InGa2Sb3Te9, sheet / LDA / computed band gap 0.00 eV
P-AuBr, freestanding sheet, 1 layer / PBE+D3(BJ) / energy of formation -0.10 eV per atom
ScAuSi in P-6m2 / GGA-PBEsol / density of states within about 0.2 eV of the Fermi level 0.366 states/eV per atom
ScAlN2 in C2/m, cadmium substituting for aluminum (Cd_Al), under +1% of biaxial strain in the (11-20) plane ({110} on the underlying cubic axes), 11.1% Cd / optB86b-vdW (remark: doubtful) / net spin moment of the cell 0.332 μB / largest spin moment on one atom 0.066 μB
Ru2CuAl (100) in Pmn21, 6.5 Å film / GGA-PBEsol / surface energy 1.87 J/m²
Pb5S3SeTe in R3m / GGA-PBEsol / energy of formation -0.51 eV per atom
PtPdMg2 in C2/m, (010) surface, 4.5 Å film / r²SCAN / density of states within about 0.2 eV of the Fermi level 0.478 states/eV per atom
SnSi3Ge4 in Amm2 / GFN1-xTB (tight binding) / volume 24.1 Å³ per atom
Sn2Si7Ge in Cm / r²SCAN / volume 23.0 Å³ per atom
NaSnP in P63mc, neutral Na vacancy, 24-atom cell / LDA / computed widest gap near the Fermi level 0.540 eV / computed gap between filled and empty levels 0.000 eV [measured: undoped NaSnP (P63mc): optical gap = 0.95 eV (from a Tauc plot for an indirect gap, at an unstated temperature, by diffuse reflectance)]
BN in Fmm2, freestanding sheet, 5 layers / LDA / electron affinity 2.01 eV [measured: BN (cubic, F-43m): electron affinity = -0.3 eV]
RuZnB4 (110) in Pmm2, 7.3 Å film / GGA-PBE / density of states within about 0.2 eV of the Fermi level 0.266 states/eV per atom